How well do first-principles methods describe Ag3RuO4 (P4122)?

Volume. Calculations give 13.35 Å³/atom with r²SCAN. In the lab it is 13.28 Å³/atom (293 K, diffraction).